Crystal & Symmetry & System & Functional & Remark & Result & experiment \\
\hline
Y$_2$PN & P4/mmm & - & LDA & - & average volume per atom 17.9 Å³/atom & - \\
Sn$_3$Pb$_3$Ge$_6$Si$_8$ & Pm & - & PBEsol & doubtful: it includes the strain energy of another functional's geometry & mixing energy relative to Sn$_3$Ge$_3$Si$_4$ and Pb$_3$Ge$_3$Si$_4$ in the Cm structure 1.452 meV/atom & - \\
zirconium titanium sulfide ZrTiS$_6$ & - & free-standing 2D crystal & r2SCAN & doubtful & valence band maximum below the vacuum level 6.05 eV & - \\
Co2AgCu & P4mm & (110) surface, 5.7 Å film & PBE & - & calculated band gap E$_g$ 0.00 eV & - \\
rubidium cadmium trifluoride & Pm-3m & - & WC & - & average volume per atom 17.1 Å³/atom & - \\
GeSi$_5$N$_8$ & I-4 & O-on-N substitution (next to 1 Ge and 2 Si), 1 in 16 & PBE & - & net magnetic moment of the simulation cell (spin only) 1 Bohr magnetons; largest local magnetic moment (spin contribution) 0.225 Bohr magnetons & - \\
cadmium zinc sulfide CdZnS$_2$ & P3m1 & neutral vacant Cd site, 36-atom cell, from the pure elements & PBEsol & doubtful: it includes the strain energy of another functional's geometry & E$_{form}$ 3.91 eV & - \\
hcp gold (0001) & P6$_3$/mmc & 12.0 Å film & PBE & doubtful: the k-mesh, or the interpolation on it, may be too coarse & specific surface energy 0.66 J m-2 & Au (Fm-3m): mean surface energy = 1.41 J/m² (near melting point) \\
TiMo intermetallic & Cmmm & (100) surface, 9.5 Å film & PBE & - & average nearest-neighbour interatomic distance 2.618 Å; distance between the top and bottom atomic planes of the slab 7.811 Å; shortest nearest-neighbor distance 2.570 Å & - \\
Al4Te2SeS & - & sheet & PBEsol & doubtful & electron affinity χ 3.84 eV & - \\
fcc ruthenium metal (111) & - & 10.9 Å film & r2SCAN+rVV10 & - & density of states within about 0.2 eV of the Fermi energy 1.194 states/eV per atom & - \\
chalcopyrite BeSiAs2 & I-42d & Ge substituting for As, 1 in 16 & r2SCAN & doubtful & net magnetic moment of the simulation cell (spin only) 0.225 Bohr magnetons; largest local magnetic moment (spin contribution) 0.057 Bohr magnetons & - \\
AlBNSb & P3m1 & - & r2SCAN+rVV10 & doubtful: it includes the strain energy of another functional's geometry & E$_{form}$ -0.28 eV/atom & - \\
metallic rhodium (111) & Fm-3m & 11.1 Å film & r2SCAN & - & specific surface energy 2.19 J m-2 & - \\
indium aluminum nitride In$_2$AlN$_3$ & Cmc2$_1$ & - & PET-MAD-S 1.6 (machine-learned potential) & - & E$_{form}$ -0.62 eV/atom & - \\
MnP-type platinum monogermanide (100) & - & 11.4 Å film & PET-OMAD-S (machine-learned potential) & - & specific surface energy 1.49 J m-2 & - \\
orthorhombic ZnGeN2 & Pna21 & - & MACE-MPA-0 (machine-learned potential) & - & average volume per atom 11.8 Å³/atom & volume = 11.40 Å³/atom (diffraction) \\
BiSbOS2 & - & sheet & SCAN & doubtful & valence band maximum below the vacuum level 5.08 eV & - \\
scandium gallium nitride ScGaN$_2$ & P3m1 & - & LDA & - & E$_{form}$ -1.39 eV/atom & - \\
Sr$_2$Pb$_2$Bi$_2$AsCl$_3$ & Cm & - & PBE & - & E$_{form}$ -1.07 eV/atom & - \\
pyrite-type palladium diselenide (001) & - & 12.5 Å film & PBE & - & density of states within about 0.2 eV of the Fermi energy 0.452 states/eV per atom & - \\
WMo$_2$ intermetallic & P-3m1 & (10-10) surface, 15.3 Å film & r2SCAN & - & density of states within about 0.2 eV of the Fermi energy 0.570 states/eV per atom & - \\
Hg$_2$AsI & R3m & Te-on-I substitution, 1 in 7 & r2SCAN & - & ΔE$_{sub}$ 0.04 eV & - \\
TaNbW2S8 & Pmm2 & Mo substituting for W (site 2 of 2), 1 in 4 & PBE+D3(BJ) & - & lattice parameter a 3.230 Å; unit-cell parameter b 11.95 Å; cell parameter along the c axis 5.605 Å; average distance from the impurity site to the 6 nearest atoms 2.416 Å; atomic volume change ΔΩ/Ω$_0$ -0.092 % & - \\
yttrium lead tantalum oxide YPb$_2$TaO$_6$ & Amm2 & (010) surface, 12.4 Å film & PBE & - & electron affinity χ 3.20 eV & - \\
gamma-lithium nitridoborate & - & neutral vacant Li site (8-fold site), 24-atom cell & PBE0 & - & calculated maximum gap around the Fermi energy 4.245 eV; calculated energy gap between occupied and unoccupied states 0.000 eV & - \\
Cu$_3$TaSe$_2$S$_2$ & Cmm2 & - & PBE & - & average bond length from Se to its 4 closest atoms 2.489 Å & - \\
yttrium niobate & P2/c & - & PBE & - & average electron effective mass 1.98 m₀ & - \\
Al$_2$In$_2$PAs$_3$ & Amm2 & - & LDA & - & Hill-averaged shear modulus G$_H$ 35.86 GPa; Young's modulus E in the Hill approximation 91.84 GPa; mixing energy relative to In$_4$PAs$_3$ and Al$_4$PAs$_3$ in the Amm2 structure 11.74 meV/atom; Poisson's ratio (Hill) 0.281; Vickers hardness H$_V$ from an empirical formula 5.414 GPa; isotropic aggregate V$_P$ 5.034 km s⁻¹ & - \\
Ti$_4$GaC$_2$Bi & P-6m2 & neutral vacant Ga site, 32-atom cell, from the pure elements & PBE & doubtful & E$_{form}$ 2.45 eV & - \\
cobalt tungsten phosphide CoWP & Pnma & (001) surface, 10.0 Å film & PBEsol & - & work function Φ 4.40 eV & - \\
strontium hafnium tin oxide Sr$_2$HfSnO$_6$ & C2/m & neutral vacant Sr site, 30-atom cell & r2SCAN & - & net magnetic moment of the simulation cell (spin only) 2 Bohr magnetons; largest local magnetic moment (spin contribution) 0.188 Bohr magnetons & - \\